Calculations on V [Im-3m] (at 3 GPa) with WC yield a near-Fermi-level density of states (DOS, window half-width ≈ 0.2 eV) of 1.683 states/eV per atom and an average vF of 4.157 10⁵ m/s.

Calculations on RuCo₂NiSi₈ [Cmmm] (+1% biaxial strain in the (001) plane) with LDA yield a calculated Eg of 0.00 eV.

With PBEsol, we obtain for CoNiSi₄ [P4/mmm] a near-Fermi-level density of states (DOS, window half-width ≈ 0.2 eV) of 0.189 states/eV per atom.

With PBEsol, we obtain for Mg₂SiO₄ (magnesium orthosilicate) [Fd3̄m] (remark: without LO-TO splitting) a top zone-centre optical mode of 810 cm-1. In the lab, Mg2SiO4 (Fd-3m) shows a highest zone-centre phonon of 837 cm⁻¹ (spinel, powder, micro-Raman).

With PBE, we obtain for Hf3CrC2N2 [P4mm] (-0.5% biaxial strain in the (001) plane) a cell length a of 3.202 Å, a cell length c of 8.992 Å, a density ρ of 11.52 g/cm3, a mean nearest-neighbor separation of 2.168 Å, a shortest C–neighbor distance in the first coordination shell of 2.097 Å and a largest C–ligand distance in the first coordination shell of 2.416 Å.

Calculations on NbAg [P4/nmm] (-0.5% biaxial strain in the (001) plane) with MS2 yield a near-Fermi-level density of states (DOS, window half-width ≈ 0.2 eV) of 0.777 states/eV per atom and an average vF of 4.101 10⁵ m/s.

With PBEsol, we obtain for Ga₃AlAs₄ [Cm] (+4.5% uniaxial strain along [001], other dimensions held) (remark: doubtful) an elastic strain energy of 16.18 meV atom⁻¹.

Calculations on tetragonal rutile vanadium dioxide with PBEsol yield a net spin moment of 0.33 μB per atom.

With HSE06, we obtain for TaVO4 [Cmmm] a net spin moment of 0.33 μB per atom.

With HSE06@PBE, we obtain for PbSnSTe [R3m] a calculated Eg of 0.19 eV.

With PET-OMat-S (machine-learned potential), we obtain for BaTe₃ (barium tritelluride) [P4̄2₁m] an incompressibility of 30 GPa.

With PBEsol, we obtain for GdCrGe3 [P63/mmc] a formation energy per atom of -0.45 eV per atom.

Calculations on GeGa₂Te₄ [R3̄m] (at 4.5 GPa) with r2SCAN+D3(BJ) (remark: doubtful: two programs disagree under rev-vdW-DF2) yield a cell length c of 39.87 Å.

With PBEsol, we obtain for V₂WCN₂ [Amm2] (+1.5% biaxial strain in the (001) plane) a cell length a of 2.755 Å, a unit-cell edge length b of 2.840 Å, a cell length c of 14.27 Å, a density ρ of 9.691 g/cm3, a mean nearest-neighbor separation of 2.099 Å and a shortest V–neighbor distance in the first coordination shell of 2.074 Å.

Calculations on a free-standing 2D crystal of VZrSe₄ with PW91 yield a net spin moment of 0.19 μB per atom.

Calculations on MoW₃ [Fm3̄m] with MACE-MPA-0 (machine-learned potential) yield a volume per atom of 15.9 Å^3/atom.

Calculations on HfGeSi₂Te₈ [P3m1] with PBE yield a volume per atom of 67.3 Å^3/atom.

Calculations on MnTe (manganese(II) telluride) [P6₃/mmc] (+1.2% biaxial strain in the (0001) plane) with WC yield a calculated Eg of 0.00 eV. In experiments on unstrained MnTe (B8, P63/mmc), the optical gap is 1.3 eV.

Calculations on ScSb₅O₁₂ [R3̄m] with MACE-MPA-0 (machine-learned potential) yield a Hill shear modulus of 33.12 GPa, a Hill-averaged Young's modulus of 89.74 GPa, an elastic stiffness constant C11 of 178.2 GPa, an elastic stiffness constant C12 of 62.29 GPa, an elastic stiffness constant C13 of 63.62 GPa and an elastic stiffness constant C33 of 190.6 GPa.

Calculations on CrZrHfN3 [I4mm] (on the lattice of CrTiHfN3) with PBEsol yield a mean nearest-neighbor separation of 2.063 Å and an average distance from the Zr site to its 6 nearest neighbors of 2.163 Å.

Calculations on HfSi₃O₈ [P2/m] (on the lattice of GeSi3O8) with PBEsol yield a hole effective mass mh* harmonically averaged over directions of 1.518 m₀.

Calculations on CaPbTi2O6 [Pmm2] with PBE+U (remark: doubtful: it relaxed to a cell whose proportions differ from the given one's by over 8%) yield a volume per atom of 12.5 Å^3/atom.

With rev-vdW-DF2, we obtain for SbBN₂ [P3̄m1] a lowest optical phonon frequency at Γ (imaginary shown as negative) of 10.53 cm-1.

Calculations on KF [Fm-3m] with GW (G₀W₀@PBE) yield a calculated Eg of 10.29 eV. In experiments on it, the band gap is 11.0 eV (rock-salt, approximate).

Calculations on B3 aluminum antimonide (+3% biaxial strain in the (001) plane) with r2SCAN yield a calculated Eg of 1.09 eV. In the lab, unstrained AlSb (F-43m) shows a band gap of 1.6 eV.

Calculations on HfSe2 [P21/c] (+1% biaxial strain in the (100) plane) with PBE yield a cell length a of 6.383 Å, a unit-cell edge length b of 6.761 Å, a cell length c of 6.763 Å, a density ρ of 7.751 g/cm3, a mean nearest-neighbor separation of 2.682 Å and a shortest Hf–neighbor distance in the first coordination shell of 2.633 Å. Experiment gives unstrained HfSe2 (P-3m1) a density of 7.46 g/cm³.

Calculations on Pt₃PdGeSi₃ [Pm] (+3% biaxial strain in the (100) plane, other dimensions held) with r2SCAN yield a mean nearest-neighbor separation of 2.448 Å, a shortest Si–neighbor distance in the first coordination shell of 2.409 Å and a largest Si–ligand distance in the first coordination shell of 3.010 Å.

Calculations on InBAsSb [R3m] with r2SCAN (remark: doubtful: the gap is so narrow that the bands may be inverted) yield an effective mass of electrons of 0.06 m₀.

With PBE, we obtain for Mg₂Cd₂Se₃Te [Cm] (+1.2% biaxial strain in the (001) plane) a calculated Eg of 1.02 eV.

With r2SCAN, we obtain for CuTa₂P₃F₃ [Cm] (remark: doubtful: it includes the strain energy of another functional's geometry) a formation energy per atom of -1.19 eV per atom.

Calculations on Sr2CuTeO6 [I4/m] with PBE yield a volume per atom of 13.1 Å^3/atom. In experiments on Sr2CuTeO6 (I4/m), the volume is 12.49 Å³/atom (diffraction).

Calculations on CdGeAs₄P₂ [P6̄m2] (at 6 GPa) with PET-OMAD-S (machine-learned potential) yield a volume per atom of 17.6 Å^3/atom.